DFT results

When ScSn2NbO6 (P4/mmm, No. 123) is calculated with r2SCAN meta-GGA, the frequency of the lowest Γ-point optical mode (negative values denote imaginary frequencies) is -242.8 cm^-1.

When GeSi3O8 (P2/m, No. 10) ((001)-plane biaxial strain: -1%) is calculated with GGA-PBE, the conduction-band effective mass is 0.45 m₀.

We ran GGA-PBE on NaInTe2 (I4/mcm, No. 140) and found that its conduction-band effective mass is 0.23 m₀.

When GeSi2O6 (C2, No. 5) (+2.4% axial strain along [001] at fixed cross-section) is calculated with rigid-ion Morse (force field), the energy relative to the unstrained structure is 1.810 meV per atom and the longitudinal stress in uniaxial tension (+) or compression (−) is 1.731 GPa.

We ran BLYP on AgInAsCl (P3m1, No. 156) ((0001)-plane biaxial strain: +2%) and found that its energy relative to the unstrained structure is 4.249 meV per atom and its direction-averaged in-plane stress σip (positive for tension) is 1.157 GPa.

We ran PET-MAD-S 1.6 (machine-learned potential) on tetragonal PbTiO3 (P4mm) (+1.6% biaxial strain in the (001) plane) (remark: without LO-TO splitting) and found that its highest phonon wavenumber at q = 0 (without LO–TO splitting) is 666 cm^-1. When unstrained PbTiO3 (tetragonal perovskite, P4mm) is measured, the highest zone-centre phonon is 626.8 cm⁻¹ (ceramic, 300 K, unpolarised Raman).

When HfTiGe2 (Pmn2_1, No. 31) is calculated with GGA-PBE, the enthalpy of formation is -0.60 eV per atom.

When HfPtSi (F-43m, No. 216) is calculated with GW (G0W0 from PBE), the computed direct gap Eg,dir is 2.490 eV.

When zinc-blende GaAs (F-43m) (-1% biaxial strain in the (110) plane) is calculated with GGA-PBE, the energy relative to the unstrained structure is 2.095 meV per atom and the direction-averaged in-plane stress σip (positive for tension) is -1.401 GPa.

We ran MACE-MPA-0 (machine-learned potential) on AlGaF6 (R-3, No. 148) ((0001)-plane biaxial strain: +0.75%) and found that its mean atomic volume is 12.1 A^3/atom.

We ran HSE06@PBE on indium gallium zinc oxide (ZnInGaO4) (Imma, No. 74) and found that its computed E_gap is 2.98 eV. Experimentally, ZnInGaO4 (R-3m) has a band gap of 3.5 eV (single crystal).

We ran MACE-MPA-0 (machine-learned potential) on Hf2NbO6 (P-3m1, No. 164) ((0001)-plane biaxial strain: +3%) and found that its mean atomic volume is 11.0 A^3/atom.

We ran r2SCAN meta-GGA on SrBi2 (Cmcm, No. 63) and found that its mean atomic volume is 34.1 A^3/atom.

We ran HSE06@PBE on 8H-silicon carbide (biaxially strained by +1.5% in the (0001) plane, cell otherwise fixed) and found that its computed direct gap Eg,dir is 3.888 eV. In experiments on unstrained SiC (cubic, F-43m), the smallest direct gap is 6.0 eV (300 K).

We ran r2SCAN meta-GGA on Ga5AlN6 (R3, No. 146) ((0001)-plane biaxial strain: -1.6%) and found that its orientationally averaged effective hole mass (harmonic average) is 0.547 m₀, its energy relative to the unstrained structure is 8.703 meV per atom and its direction-averaged in-plane stress σip (positive for tension) is -7.711 GPa.

When a free-standing 2D crystal of WMoS4 (in-plane εxx = εyy = -0.5%) is calculated with GGA-PBE, the average nearest-neighbor distance ⟨dNN⟩ is 2.411 angstrom, the out-of-plane distance between the outermost atoms is 3.146 angstrom, the shortest S–neighbor distance in the first coordination shell is 2.409 angstrom and the longest S–X distance (X = first-shell neighbor) is 2.416 angstrom.